ordered HfPtS$_{1.5}$Se$_{2.5}$ in P3m1, at 8 GPa | r2SCAN+D3(BJ) | V/N 19.5 Å³ per atom
BaCuLaS$_{2}$Se in Cmcm | BLYP | calculated direct band gap 1.536 eV
Hg2Zn2STe3 in R3m | Stillinger-Weber (force field) | Voigt–Reuss–Hill shear modulus 16.44 GPa | polycrystalline Young's modulus (Hill) 44.61 GPa | second-order elastic constant C$_{11}$ 69.60 GPa | second-order elastic constant C$_{12}$ 40.55 GPa | second-order elastic constant C$_{13}$ 40.53 GPa | second-order elastic constant C$_{33}$ 88.01 GPa
hexagonal Mn$_{3}$Sn in P6$_{3}$/mmc | PBEsol | bulk modulus B$_{0}$ 172 GPa [expt.: bulk modulus = 64.5 GPa (hexagonal kagome, antiferromagnetic, single crystal, 300 K, resonant ultrasound spectroscopy)]
CsNpAgS3 in Cmcm, +3.6% biaxial strain in the (001) plane | HSE06 (remark: doubtful) | calculated energy gap 1.94 eV
WNb2MoAs4 in Pmm2 | SCAN | N(E) within ~0.2 eV of E$_{F}$ 0.446 states/eV per atom
rock-salt CaO in Fm-3m | LDA | calculated direct band gap 3.852 eV [expt.: smallest direct gap = 7.08 eV (assigned to Γ though others put the least direct gap at X, at an unstated temperature)]
FeInY in C2/m, at 8 GPa | r²SCAN | N(E) within ~0.2 eV of E$_{F}$ 0.655 states/eV per atom | spin polarization P close to the Fermi level -10.99 % | largest on-site spin moment 1.471 μ_B
Ag$_{4}$Pt$_{4}$ScY$_{3}$ in Cm, +1.2% uniaxial strain along [100] | PBEsol | calculated energy gap 0.00 eV
Cs$_{2}$LuScTe$_{4}$ in R$\bar{3}$m | vdW-DF-cx (remark: doubtful: it includes the strain energy of another functional's geometry) | heat of formation -1.42 eV per atom
ordered Cd$_{0.5}$Hg$_{0.5}$Se$_{0.75}$S$_{0.25}$ in Pm | r²SCAN (remark: doubtful: the gap is so narrow that the bands may be inverted) | m$_{e}$* 0.03 mₑ
chalcopyrite AlCuSe$_{2}$ in I$\bar{4}$2d | SevenNet-0 (machine-learned potential) | heat of formation -0.65 eV per atom
Zn2Ga3AlIn2 in Immm | vdW-DF-cx | calculated energy gap 0.00 eV
GeMo$_{3}$Nb$_{3}$Pb in R3, +2% uniaxial strain along [0001] | LDA | N(E) within ~0.2 eV of E$_{F}$ 0.458 states/eV per atom
NiPd$_{5}$Si$_{3}$ in I$\bar{4}$m2, -0.5% uniaxial strain along [100] | r²SCAN | V/N 14.8 Å³ per atom
ordered Cs$_{0.5}$Rb$_{0.5}$CaP in P4mm | PET-OMat-S (machine-learned potential) | lowest q = 0 optical phonon frequency ν$_{opt}$ (minus sign if imaginary) 48.12 1/cm
PdPt$_{5}$Ta$_{4}$ in P4/mmm, +4.5% uniaxial strain along [100] | PET-OMAD-S (machine-learned potential) | strain-induced change in total energy 21.42 meV/atom | σ$_{uniaxial}$ (tensile > 0) 8.111 GPa
ordered Sc$_{1.5}$Ga$_{0.5}$N in P6$_{3}$/mmc | PET-OMat-S (machine-learned potential) | bulk modulus B$_{0}$ 120 GPa
hexagonal SnTi$_{3}$, -2% biaxial strain in the (0001) plane | PBEsol (remark: doubtful: the average over energy may be far from the value at the Fermi level itself, and can even change the other way) | N(E) within ~0.2 eV of E$_{F}$ 1.069 states/eV per atom
Mn2GeAl in P4/mmm | PBEsol+DMFT | largest persistent d-electron local moment in the paramagnet 1.255 μ_B | maximum short-time (τ = 0) d-shell moment 2.236 μ_B | quasi-particle mass in units of the bare band mass 2.563
TaPtSi in Cmcm | HSE06 (remark: doubtful: it includes the strain energy of another functional's geometry) | heat of formation -0.66 eV per atom
Al$_{2}$IrMg$_{4}$Pt in P$\bar{6}$m2, -2% biaxial strain in the (0001) plane | r2SCAN+rVV10 (remark: doubtful) | N(E) within ~0.2 eV of E$_{F}$ 0.347 states/eV per atom
Ba3SiS in Imma | mBJ | calculated energy gap 0.76 eV
ordered W$_{0.5}$Mo$_{0.5}$Co in P4/mmm | r²SCAN | heat of formation 0.18 eV per atom
Se$_{6}$SnTaTi in P3m1 | optB88-vdW | N(E) within ~0.2 eV of E$_{F}$ 0.348 states/eV per atom
C2H9N5S7 in P-1 | rVV10 | lowest q = 0 optical phonon frequency ν$_{opt}$ (minus sign if imaginary) 32.84 1/cm
CaFS in C2/m | PBEsol | V/N 18.2 Å³ per atom
beta-O$_{3}$Te | HSE06 | calculated energy gap 3.01 eV [expt.: band gap = 3.25 eV (VF3-type rhombohedral (phase I, beta-O3Te), powder)]
SrMnCl4 in P2/m, spins up-up-down | DD-r2SCANH | magnetization M 0.28 Bohr magnetons per atom
HfGeO4 in I-4m2 | M08-HX | calculated direct band gap 8.931 eV
AlLu$_{3}$O$_{6}$ in Cmc2$_{1}$, +1.2% biaxial strain in the (100) plane | r²SCAN (remark: doubtful) | directional harmonic mean hole mass ⟨1/m$_{h}$*⟩⁻¹ 1.963 mₑ
Co$_{5}$FeGe$_{3}$ in P6$_{3}$/mcm | PBEsol | V/N 11.4 Å³ per atom